{"compound": "AgZnScSe3", "space_group": "Cm", "method": "LDA", "theoretical energy gap [eV]": 1.21}
{"compound": "CaPN", "space_group": "P2₁/m, #11", "system": "with the lattice vectors of CaAsN", "method": "PBEsol", "softest optical mode frequency at q = 0 (negative if unstable) [cm-1]": 122.4}
{"compound": "TaPd2Ni", "space_group": "P4/mmm", "method": "HSE12s", "net spin moment [μ_B/atom]": 0.27}
{"compound": "SrMgIrGa", "space_group": "R3m, #160", "method": "HSE12", "density of electronic states g(E) within roughly 0.2 eV on either side of the Fermi level [states/eV per atom]": 0.492}
{"compound": "Al2Ga2SbAs3", "space_group": "Pmm2", "system": "+1.5% biaxial strain in the (001) plane, other dimensions held", "method": "r2SCAN", "theoretical direct band gap [eV]": 0.893}
{"compound": "rocksalt gallium nitride", "space_group": "Fm-3m, #225", "system": "+3% isotropic strain within the (110) plane", "method": "PBEsol", "atomic volume [Å³/atom]": 9.9, "experimental value": "unstrained GaN (P63mc): volume = 11.52 Å³/atom (diffraction)"}
{"compound": "PdCo8", "space_group": "I4/mmm", "system": "+1% biaxial strain in the (001) plane", "method": "HSE06", "remark": "doubtful: it relaxed to a cell whose proportions differ from the given one's by over 8%", "atomic volume [Å³/atom]": 12.4}
{"compound": "Ba₃Al₃Ge₂SbO₁₄", "space_group": "P321, #150", "system": "with the lattice vectors of Ba₃Ga₃Ge₂SbO₁₄", "method": "r2SCAN", "remark": "without LO-TO splitting", "top zone-centre optical mode [cm-1]": 855}
{"compound": "CsAuZnTe₂", "space_group": "Cmme, #67", "method": "rev-vdW-DF2", "theoretical energy gap [eV]": 1.41}
{"compound": "Ba₂LaAsO₆", "space_group": "Fm-3m, #225", "method": "SOGGA", "remark": "without LO-TO splitting", "top zone-centre optical mode [cm-1]": 738}
{"compound": "ScCuSi", "space_group": "P-62m", "method": "PBEsol", "density of electronic states g(E) within roughly 0.2 eV on either side of the Fermi level [states/eV per atom]": 0.193}
{"compound": "Cs2KInBr4", "space_group": "P2/m", "method": "revTPSS", "remark": "doubtful: it includes the strain energy of another functional's geometry", "heat of formation [eV per atom]": -1.57}
{"compound": "RbLi2OCl", "space_group": "P4/mmm", "method": "MACE-MPA-0+D3(BJ) (machine-learned potential)", "bulk elastic modulus [GPa]": 24}
{"compound": "Si₂CGe", "space_group": "Fmm2, #42", "method": "MS-PBEl", "density of electronic states g(E) within roughly 0.4 eV on either side of the Fermi level [states/eV per atom]": 0.046}
{"compound": "LaYAl₂In₂", "space_group": "P-3m1, #164", "method": "PBEsol", "intrinsic resistivity at 300 K [μΩ·cm]": 59.1}
{"compound": "Cd2Mg4S3Se3", "space_group": "P3m1", "method": "DD-PBE0", "theoretical direct band gap [eV]": 2.915}
{"compound": "Sn₂GePb₅", "space_group": "P3m1, #156", "method": "HISS", "Hill shear modulus [GPa]": 19.60, "Young's modulus E in the Hill approximation [GPa]": 50.23, "single-crystal elastic constant C11 [GPa]": 64.98, "single-crystal elastic constant C12 [GPa]": 26.95, "single-crystal elastic constant C13 [GPa]": 21.09, "single-crystal elastic constant C33 [GPa]": 76.90}
{"compound": "Al₃AsSb₂", "space_group": "I-4m2, #119", "method": "PBEsol", "remark": "without LO-TO splitting", "top zone-centre optical mode [cm-1]": 350}
{"compound": "CaLa₂Mg", "space_group": "P4mm, #99", "system": "with the lattice vectors of CaLa₂Zn", "method": "r2SCAN", "ab-plane ρ × λ [10⁻¹⁶ Ω m²]": 14.26, "c-axis resistivity–mean free path product [10⁻¹⁶ Ω m²]": 17.76}
{"compound": "NbRh", "space_group": "P4/mmm, #123", "system": "-0.8% isotropic strain within the (100) plane", "method": "SCAN", "atomic volume [Å³/atom]": 15.3, "experimental value": "unstrained NbRh (P4/mmm): volume = 15.38 Å³/atom (diffraction)"}
{"compound": "LiAg₂In₃O₆", "space_group": "C2/m, #12", "method": "PBEsol", "remark": "without LO-TO splitting", "top zone-centre optical mode [cm-1]": 617}
{"compound": "LaPt₄Ag", "space_group": "F-43m, #216", "method": "MS-B86bl", "heat of formation [eV per atom]": -0.73}
{"compound": "PtSeS", "space_group": "P2/m, #10", "method": "optB88-vdW", "remark": "doubtful: it includes the strain energy of another functional's geometry", "heat of formation [eV per atom]": -0.43}
{"compound": "layered hexagonal MgMoN₂", "system": "uniaxially strained by -1% along [0001]", "method": "PBEsol", "strain energy per atom [meV/atom]": 1.621, "uniaxial stress σ (positive in tension) [GPa]": -5.199}